Simulation summary

trigonal Mo4 S1 Se3 Te4 (space group P3m1, trigonal); PET-OMat-S+D3(BJ) (machine-learned potential); V/N: 22 A^3/atom
zinc-blende Sn0.5Ge0.5; r2SCAN; V/N: 29 A^3/atom
sphalerite (ZnS); PET-MAD-S 1.6+D3(BJ) (machine-learned potential); V/N: 19 A^3/atom [experimental value: volume 20.51 Å³/atom (diffraction)]
hexagonal Mo1 Ta1 Te4 (space group P-6m2, hexagonal); rev-vdW-DF2; V/N: 26 A^3/atom
orthorhombic ordered Cd0.5Zn0.5F2 (space group Cmmm, orthorhombic); PBEsol; V/N: 13 A^3/atom
rhombohedral Au1 Li1 (space group R-3m, rhombohedral); PET-OMat-S (machine-learned potential); V/N: 16 A^3/atom
orthorhombic ordered Ge0.5Si0.5O2 (space group Fmmm, orthorhombic), at 8 GPa; PBEsol; V/N: 18 A^3/atom
double perovskite Ba2CaTeO6, at 6 GPa; PET-OMat-S+D3(BJ) (machine-learned potential); V/N: 14 A^3/atom
rhombohedral Br12 Cs4 In1 Nb1 (space group R-3m, rhombohedral), +1.6% uniaxial strain along [11-20]; PBE; V/N: 41 A^3/atom
Mo3AlC2 MAX phase, -1.2% biaxial strain in the (0001) plane; PET-OMAD-S (machine-learned potential); V/N: 12 A^3/atom
defect chalcopyrite CdGa2Te4, +1.2% biaxial strain in the (001) plane; PBEsol; V/N: 32 A^3/atom [experimental value: unstrained CdGa2Te4 (I-4): volume 31.32 Å³/atom (diffraction)]
CuInW2O8 (space group C2/c), -1.2% biaxial strain in the (100) plane; PET-OMAD-S (machine-learned potential); V/N: 11 A^3/atom [experimental value: unstrained CuInW2O8 (C2/c): volume 11.68 Å³/atom (diffraction)]
SnAl2ZrO6 (space group R32), at 4.5 GPa; PBEsol; V/N: 10 A^3/atom
cubic Cs2SnBr6; LDA; V/N: 32 A^3/atom
rhombohedral Cd1 Mn1 O2 (space group R-3m, rhombohedral); MACE-MPA-0 (machine-learned potential) (remark: not the ground state); V/N: 13 A^3/atom
trigonal Hg1 S1 Se1 Zn1 (space group P3m1, trigonal), +1% biaxial strain in the (11-20) plane; PET-MAD-S 1.6 (machine-learned potential); V/N: 25 A^3/atom
Fe2CoNi (space group P-6m2), +2% biaxial strain in the (11-20) plane; PBEsol; V/N: 11 A^3/atom
GeSi2C2Sn (space group P3m1), -0.8% uniaxial strain along [11-20]; r2SCAN; V/N: 15 A^3/atom
orthorhombic Ca2 O6 Ti1 Zr1 (space group Amm2, orthorhombic); MACE-MPA-0 (machine-learned potential); V/N: 14 A^3/atom
trigonal C1 Nb1 Ta1 (space group P3m1, trigonal); RPBE; V/N: 14 A^3/atom
monoclinic B3 Co1 Ni2 (space group C2/m, monoclinic); PET-OMat-S (machine-learned potential); V/N: 8 A^3/atom
trigonal C1 Ge1 Sn1 (space group P3m1, trigonal); PET-OMat-S (machine-learned potential); V/N: 19 A^3/atom
trigonal Au4 Cu2 In3 Pd3 (space group P3m1, trigonal); MACE-MPA-0 (machine-learned potential); V/N: 20 A^3/atom
trigonal Cd1 Hg3 Te6 Zn2 (space group P3m1, trigonal); PBEsol; V/N: 32 A^3/atom
orthorhombic B2 Fe3 Ni1 (space group Fmm2, orthorhombic); MACE-MPA-0 (machine-learned potential); V/N: 9 A^3/atom
epsilon-FeSi (space group P213); PBE; V/N: 11 A^3/atom
SnSi3C4 (space group Amm2), +1.5% uniaxial strain along [001]; PET-OMat-S (machine-learned potential); V/N: 12 A^3/atom
Fe9CoPtPd (space group Pm); PET-OMat-S (machine-learned potential); V/N: 13 A^3/atom
tetragonal Fe1 Ni2 (space group I4/mmm, tetragonal); PBE; V/N: 11 A^3/atom
orthorhombic Al1 B3 N4 (space group Imm2, orthorhombic), at 0.5 GPa; PBE+D3(BJ); V/N: 10 A^3/atom
B2 AuZn (space group Pm-3m); PBE; V/N: 16 A^3/atom [experimental value: volume 15.58 Å³/atom (diffraction)]
trigonal Au1 In1 Sb2 (space group P3m1, trigonal); LAK; V/N: 34 A^3/atom